DFT results

* copper gallium oxide [P3m1], 2 GPa: r²SCAN+D4 Fermi velocity averaged over the Fermi surface 1.590 10⁵ m/s, spin polarisation of the electronic states near the Fermi level -57.46 %, maximum local spin moment 0.166 Bohr magnetons
* MgScTe2I [I-4m2]: PBE cell volume per atom 36 Å³/atom
* mu-Nb7Co6: PBEsol cell parameter a 4.917 Å, c-axis length 25.78 Å, calculated density 9.267 g/cc, average distance from each atom to its closest neighbor 2.516 Å
* NiAs-type platinum monobismuthide: LDA (remark: doubtful) near-Fermi-level density of states (DOS, window half-width ≈ 0.2 eV) 0.479 states/eV per atom
* tantala [Cmmm], (001) biaxial strain, ε = +1.6%: PBEsol cell parameter a 3.901 Å, b-axis length 13.22 Å, c-axis length 3.853 Å, calculated density 7.388 g/cc, average distance from each atom to its closest neighbor 1.954 Å, distance from tantalum to the closest atom in its first coordination shell 1.927 Å [measured: unstrained Ta2O5 (tantite): density = 8.45 g/cm³ (calculated from X-ray cell)]
* HfTi2NbN4 [Pmm2]: PBE near-Fermi-level density of states (DOS, window half-width ≈ 0.2 eV) 0.402 states/eV per atom
* Ba2TiSnO6 [P4/mmm]: HSE06 theoretical direct gap Eg,dir 4.356 eV
* W3MoS3Se5 [P3m1], under uniaxial strain of -3% in the [11-20] direction: GFN1-xTB (tight binding) cell volume per atom 18 Å³/atom
* h-BN [P63/mmc], +2% uniaxial strain along [1-100]: GW (G0W0 from PBE) theoretical direct gap Eg,dir 5.013 eV [measured: BN (hexagonal (layered), P63/mmc): smallest direct gap = 6.42 eV (film, 300 K, photocurrent excitation spectroscopy)]
* AuCo3Sn4 [C2/m]: PET-OMat-S (machine-learned potential) lowest zone-centre optic mode frequency (negative when imaginary) 63.82 cm⁻¹
* half-Heusler MgAuSn [F-43m], at 1.5 GPa: PBE cell parameter a 6.465 Å, calculated density 8.357 g/cc, average distance from each atom to its closest neighbor 2.799 Å, distance from gold to the closest atom in its first coordination shell 2.799 Å, maximum first-shell bond length around gold 2.799 Å, change in cell volume -2.062 % [measured: MgAuSn (filled zinc blende type, F-43m) at ambient pressure: a = 6.41 Å]
* RuNiCo3 [I4mm]: PBE cell volume per atom 12 Å³/atom
* TiMo3N4 [P2/m]: SCAN cell volume per atom 10 Å³/atom
* Cs2AuMnCl6 [P-3m1]: PBE E_f -1.2 eV/atom
* WMoTe4 [P-6m2]: LDA polycrystalline shear modulus in the Voigt-Reuss-Hill approximation 38.91 GPa, polycrystalline Young's modulus (Hill) 91.21 GPa, elastic stiffness constant C11 147.2 GPa, elastic stiffness constant C12 30.94 GPa, elastic stiffness constant C13 14.51 GPa
* K2TaNbO6 [P4/mmm]: r²SCAN+rVV10 (remark: doubtful: it includes the strain energy of another functional's geometry) E_f -2.9 eV/atom
* trigonal selenium [P3221]: HSE06@PBE theoretical direct gap Eg,dir 1.056 eV [measured: smallest direct gap = 1.95 eV (at an unstated temperature)]
* SnGeSi2O8 [Cmmm], -1.6% biaxial strain in the (001) plane: MACE-MPA-0 (machine-learned potential) cell volume per atom 9 Å³/atom
* cubic perovskite AgMgF3 [Pm-3m]: PET-MAD-S 1.6 (machine-learned potential) isotropic aggregate VP 5.295 km s⁻¹, shear sound speed (polycrystalline) 2.873 km s⁻¹, Debye temperature from elastic constants 417.9 K
* La2NiSnO6 [Fm-3m], at 10 GPa: PBE maximum local spin moment 1.523 Bohr magnetons
* Ga4Al4P7Sb [Pm]: PBEsol calculated density 3.546 g/cc, average distance from each atom to its closest neighbor 2.373 Å, cell parameter a 6.785 Å, b-axis length 3.918 Å, c-axis length 12.98 Å, ∠(a, c) of the conventional cell 100.1 °
* In3Cu5O4 [C2/m]: PBE E_f -0.5 eV/atom
* BaHg3 [Pm-3m]: r²SCAN near-Fermi-level density of states (DOS, window half-width ≈ 0.2 eV) 0.854 states/eV per atom
* fluorite-type chromium dihydride: r²SCAN (remark: not the ground state) near-Fermi-level density of states (DOS, window half-width ≈ 0.2 eV) 0.290 states/eV per atom, Fermi velocity averaged over the Fermi surface 4.566 10⁵ m/s, spin polarisation of the electronic states near the Fermi level 26.44 %, maximum local spin moment 2.551 Bohr magnetons
* ZrNi5 [F-43m]: LDA near-Fermi-level density of states (DOS, window half-width ≈ 0.2 eV) 1.111 states/eV per atom
* zinc metasilicate [Imm2], under uniaxial strain of -1% in the [010] direction: PBE cell volume per atom 9 Å³/atom [measured: unstrained ZnSiO3 (C2/c): volume = 11.05 Å³/atom (diffraction)]
* vacancy-ordered double perovskite rubidium hexachlorostannate: PET-OMAD-S (machine-learned potential) E_f -1.5 eV/atom [measured: formation enthalpy = -1.761 eV/atom (powder, 298 K, solution calorimetry)]
* CoNi3GeSi3 [Pm], 3 GPa: PW91 near-Fermi-level density of states (DOS, window half-width ≈ 0.2 eV) 0.268 states/eV per atom
* GeSi5C6 [P3m1], lattice parameters set to SnSi5C6 values: PBE direction-averaged hole mass mh (harmonic mean) 0.519 m₀
* Ba2AsTaO6 [P4/mmm], on the lattice of Ba2SbTaO6: r²SCAN average distance from each atom to its closest neighbor 2.212 Å, mean bond length between the As site and its 6 nearest neighbours 2.174 Å
* MgIn2HfO6 [P-3m1], uniaxial [11-20] strain of +2.25%, laterally clamped: HSE06@PBE theoretical direct gap Eg,dir 2.904 eV
* BC8 tin: PBE near-Fermi-level density of states (DOS, window half-width ≈ 0.2 eV) 0.292 states/eV per atom